DFT results

r2SCAN+rVV10 with independent particles and HSE06's gap, at long wavelengths gives Rb2AgRhBr6 (No. 164) a long-wave birefringence by independent particles of 0.007 and a long-wave refractive index by independent particles of 2.01.
r2SCAN+U with independent particles and r2SCAN+U's gap, at long wavelengths predicts that V4O7 (tetravanadium heptoxide) (No. 2) has a long-wave birefringence by independent particles of 0.857 and a long-wave refractive index by independent particles of 3.37.
r2SCAN+D4 with independent particles and HSE06's gap, at long wavelengths gives CdAs2 (I4122) a long-wave birefringence by independent particles of 0.165 and a long-wave refractive index by independent particles of 3.49. As measured, it has a size of the birefringence of 0.36 (at 1300 nm, optically positive, infrared dispersion of the refractive indices).
r2SCAN with independent particles and HSE06's gap, at long wavelengths gives ilmenite-type ZnGeO3 (R-3) a long-wave birefringence by independent particles of 0.021 and a long-wave refractive index by independent particles of 1.91.
an independent-particle absorption spectrum (r2SCAN, shifted to HSE06's gap) predicts that DyAsTe (No. 62) (remark: 4f levels left out) has a long-wave birefringence by independent particles of 0.690, a spread of the onset of absorption between polarisations of 0.32 eV, a long-wave refractive index by independent particles of 4.20, an electronic permittivity by independent particles of 17.61, a limiting solar efficiency of a film 50 nm thick of 11.0 % and a calculated height of the onset of absorption above the band gap of 0.12 eV.
r2SCAN with independent particles and HSE06's gap, at long wavelengths gives Sc2WO6 (No. 136) a long-wave birefringence by independent particles of 0.087 and a long-wave refractive index by independent particles of 2.20.
r2SCAN with independent particles and HSE06's gap, at long wavelengths gives γ-antimony trioxide a long-wave birefringence by independent particles of 0.036 and a long-wave refractive index by independent particles of 2.27. When Sb2O3 (listed as 6-coordinated Sb) is measured, the refractive index is 2.29 (at 589 nm, mean over crystal directions). When Sb2O3 (valentinite, Pccn) is measured, the size of the birefringence is 0.17 (single crystal).
r2SCAN with independent particles and HSE06's gap, at long wavelengths gives Cu2BeGeSe4 (I-42m) a long-wave birefringence by independent particles of 0.070 and a long-wave refractive index by independent particles of 3.02.
r2SCAN+rVV10 with independent particles and G0W0's gap, at long wavelengths gives ordered Mg0.75Zn0.25Te (No. 215) a long-wave birefringence by independent particles of 0.000 and a long-wave refractive index by independent particles of 2.27.
r2SCAN+rVV10 with independent particles and HSE06's gap, at long wavelengths gives Ca3AlSb3 (No. 62) a long-wave birefringence by independent particles of 0.063 and a long-wave refractive index by independent particles of 3.23.
r2SCAN+U with independent particles and r2SCAN+U's gap, at long wavelengths predicts that gamma-Fe2SiO4 (Fd-3m) has a long-wave birefringence by independent particles of 0.019 and a long-wave refractive index by independent particles of 1.97. When Fe2SiO4 (fayalite, Pnma) is measured, the size of the birefringence is 0.05 (at 589 nm, gamma minus alpha). When Fe2SiO4 (olivine, Pnma) is measured, the refractive index is 1.865 (at 589 nm, mean index).
r2SCAN+rVV10 with independent particles and HSE06's gap, at long wavelengths predicts that chalcopyrite MgSiP2 (I-42d) has a long-wave birefringence by independent particles of 0.020 and a long-wave refractive index by independent particles of 2.77.
r2SCAN with independent particles and HSE06's gap, at long wavelengths gives ordered CdTe0.2S0.8 (No. 82) a long-wave birefringence by independent particles of 0.002 and a long-wave refractive index by independent particles of 2.39.
r2SCAN with independent particles and HSE06's gap, at long wavelengths predicts that Cu2BeSiTe4 (No. 82) has a long-wave birefringence by independent particles of 0.006 and a long-wave refractive index by independent particles of 3.08.
r2SCAN+rVV10 with independent particles and HSE06's gap, at long wavelengths predicts that InTeS (No. 14) has a long-wave birefringence by independent particles of 0.458 and a long-wave refractive index by independent particles of 3.27.
r2SCAN+U with independent particles and r2SCAN+U's gap, at long wavelengths predicts that FeTi2O5 (Cmcm) has a long-wave birefringence by independent particles of 0.154 and a long-wave refractive index by independent particles of 2.34.